Computed values

BLYP predicts that zircon-type LuVO4 (I41/amd) has a top Γ-point phonon frequency ν_max with the long-range dipole-dipole (LO-TO) correction of 911 cm⁻¹.
DFT-r2SCAN predicts that Ti2CS (P63/mmc) has a cohesion energy of 6.41 eV per atom.
DFT-HSE06 predicts that Sr2Si5N8 (Pmn2_1) has an average volume per atom of 12.1 A^3/atom.
DFT-r2SCAN predicts that orthorhombic CaTa2O6 (structure relaxed with r2SCAN+rVV10) has an electronic contribution to the dielectric constant of 4.57.
DFT-HSE06 gives Cr2GaC (P63/mmc) an elastic tensor component C33 of 239 GPa, an elastic tensor component C44 of 89.8 GPa and an elastic tensor component C66 of 94.8 GPa.
revPBE gives half-Heusler HfCoSb a calculated band gap of 1.13 eV.
r2SCAN, at 300 K with vibrations predicts that Mg2Pb (Fm-3m) has an average volume per atom of 27.0 A^3/atom. Experimentally, Mg2Pb (Fm-3m) has a volume of 26.62 Å³/atom (diffraction).
r2SCAN+rVV10 gives NaSi3BO8 (P-1) an E_f of -2.90 eV per atom.
PBE0 gives K2CuIn3Se6 (C2/c) a calculated band gap of 2.50 eV.
SCAN predicts that wurtzite ZnS (P63mc) has an E_f of -0.95 eV per atom. Measurements on ZnS (phase not stated) find a formation enthalpy of -205.98 kJ/mol, or -1.0674 eV/atom (298.15 K).
r2SCAN0 predicts that phenacite (Be2SiO4) has a lattice parameter a of 12.397 Å and a lattice parameter c of 8.196 Å. Experiment gives Be2SiO4 (R-3) a = 12.47, c = 8.25 Å (diffraction).
MS2 predicts that HfPtSn (F-43m) has a lattice parameter a of 6.299 Å. Measurements on it find a = 6.31 Å (diffraction).
r2SCANh gives LuCo3 (R-3m) a magnetic moment of 1.10 μB/atom.
revPBE gives CeOs4P12 (Im-3) a calculated band gap of 0.22 eV. Experiment gives it an optical gap of 0.3 eV (filled skutterudite, optical).
PBE+D3 predicts that Fe2(SeO3)3 (P6_3/m) (remark: D3 may have made this false) has an E_f of -0.95 eV per atom. In experiments on Fe2(SeO3)3 (phase not stated), the formation enthalpy is -1706.2 kJ/mol (298 K).
r2SCAN+rVV10 predicts that orthorhombic Ni2Si has an average volume per atom of 10.6 A^3/atom. In the lab, it shows a volume of 10.92 Å³/atom (diffraction).
r2SCAN-L predicts that chalcopyrite AgFeSe2 (I-42d) has an E_f of -0.27 eV per atom.
vdW-DF3-opt2 predicts that monoclinic WO2 has a magnetic moment of 0.00 μB/atom.
PET-OMat, harmonic, on a structure that the potential relaxed and DFT didn't predicts that diamond (C) has a Γ-point TO mode frequency of 1245 cm⁻¹ and an ωLO(q → 0) of 1245 cm⁻¹. When C (Fd-3m) is measured, the zone-centre TO phonon is 1332 cm⁻¹ (diamond, 300 K, Raman) and the zone-centre LO phonon is 1333 cm⁻¹ (diamond, 300 K).
BLYP gives chalcostibite CuSbS2 (Pnma) a static relative permittivity of 19.1. In experiments on CuSbS2 (Pnma), the static permittivity is 100 (295 K, at 10 GHz, along chain axis).
B3LYP gives rock-salt HfN an elastic tensor component C33 of 566 GPa, an elastic tensor component C44 of 120 GPa and an elastic tensor component C66 of 120 GPa. When it is measured, the C44 is 150 GPa (rock salt).
revPBE+D3 predicts that BaSn5 (P6/mmm) has an E_f of -0.35 eV per atom.
DFT (LDA) predicts that fct FePt has a spin moment at the Fe site of 2.68 Bohr magnetons and a spin moment at the Pt site of 0.00 Bohr magnetons. Experiment gives it an ordered moment of 2.8 μB (for Fe, by neutron diffraction, on a bulk sample).
HSEsol gives CoP3 (Im-3) a lattice parameter a of 7.602 Å. In experiments on it, a = 7.702 Å (skutterudite, 298 K).
DFT-r2SCAN gives B2 ScIr (Pm-3m) an average volume per atom of 16.6 A^3/atom. When it is measured, the volume is 16.48 Å³/atom (diffraction).
HSE06+D3 predicts that LaNiC2 (Amm2) has an average volume per atom of 13.3 A^3/atom.
PET-MAD (a learned potential that was trained on r2SCAN), at its own relaxed structure and not DFT's gives alpha-Bi2O3 (P21/c) an E_f of -1.28 eV per atom. When it is measured, the formation enthalpy is -573.9 kJ/mol.
DFT-HSE06 gives GdSi (Pnma) an average volume per atom of 22.3 A^3/atom. Experiment gives it a volume of 22.12 Å³/atom (diffraction).
B3LYP predicts that AlN (F-43m) (remark: without LO-TO splitting) has a highest Γ-point phonon frequency of 650 cm⁻¹. Experimentally, AlN (F-43m) has a highest zone-centre phonon of 646 cm⁻¹ (film, infrared spectroscopic ellipsometry).
DFT-HSE06 gives Eu2W3O12 (C2/c) a magnetic moment of 0.71 μB/atom.
rev-vdW-DF2 predicts that rock-salt YbSe has an E_f of -1.99 eV per atom. When it is measured, the formation enthalpy is -443.9 kJ/mol, or -2.3004 eV/atom (298 K).
r2SCAN+D3 gives TlCl (Pm-3m) (remark: D3 may have made this false) a static relative permittivity of 45.7. As measured, it has a static permittivity of 32 (CsCl type (B2), at 0.5-1 MHz).